[HSE06] PtBiTe in Pmn21, under uniaxial strain of +2.4% in the [001] direction: atomic volume = 26.2 Å3/atom
[HSE06] NbIrGe in P-6m2: lowest zone-centre optic mode frequency (negative when imaginary) = 114.5 cm⁻¹
[TM] YMn2SiP in I4mm: atomic volume = 14.6 Å3/atom
[r2SCAN] NaGeCl3 in R3c: hole effective mass mh* harmonically averaged over directions = 1.509 m₀
[PBEsol] SrO2 in Cmcm, ε = -3% along [100], all other strain components zero (remark: without LO-TO splitting): highest-frequency Γ mode without LO–TO splitting = 911 cm⁻¹; vs observed: unstrained SrO2 (I4/mmm): highest zone-centre phonon = 865 cm⁻¹ (powder, Raman)
[PBEsol] Fr2NaGaCl5F in I4mm, +5.4% shear, axes [110] and [001]: elastic strain energy = 3.884 meV/atom, τ = 0.901 GPa
[PBEsol] ZnPt2Si2 in C2/m (remark: without LO-TO splitting): highest-frequency Γ mode without LO–TO splitting = 447 cm⁻¹
[PBE0] SnSi7 in P-4m2, +2.4% biaxial strain in the (001) plane, other dimensions held: calculated band gap = 1.59 eV
[r2SCAN] TiTaPtAl3 in Amm2: ΔEf = -0.60 eV/atom
[PET-OMat-S (machine-learned potential)] Hg2Zn3S2Te3 in R3m: ΔEf = -0.36 eV/atom
[PBEsol] Hf2ZrGeO8 in I-4: mean clamped-ion dielectric constant = 5.047, orientationally averaged refractive index in the long-wavelength limit = 2.247, extraordinary minus ordinary refractive index = -0.091
[PBEsol] CaCd2O3 in P-3m1: lowest zone-centre optic mode frequency (negative when imaginary) = 91.19 cm⁻¹, directionally averaged lattice thermal conductivity κL at 300 K = 5.876 W m-1 K-1, 300 K lattice thermal conductivity (LTC) transverse to the c axis = 6.365 W m-1 K-1, c-axis κ_lat at 300 K = 4.898 W m-1 K-1, average lattice thermal conductivity of the isotopically pure crystal at 300 K = 5.943 W m-1 K-1
[PBEsol] Ba4SeSH4 in Cmmm: B0 = 39 GPa
[r²SCAN+D3(BJ)] TaBS in R-3m: lowest zone-centre optic mode frequency (negative when imaginary) = 110.5 cm⁻¹
[r2SCAN] BiGaO3 in Pcca, under uniaxial strain of -2.4% in the [001] direction: lattice parameter a = 5.447 angstrom, length of lattice vector b = 5.190 angstrom, unit cell dimension c = 9.730 angstrom, crystallographic density Dx = 7.888 g/cm3, average nearest-neighbour interatomic distance = 1.917 angstrom, minimum first-shell distance around Ga = 1.847 angstrom; vs observed: BiGaO3 (Pcca): a = 5.416, b = 5.133, c = 9.937 Å (time-of-flight neutron powder diffraction, on the paper's own axes)
[r2SCAN] ZrSi2 in Cmcm, at 9 GPa: atomic volume = 15.7 Å3/atom; vs observed: ZrSi2 (Cmcm) at ambient pressure: volume = 16.79 Å³/atom (diffraction)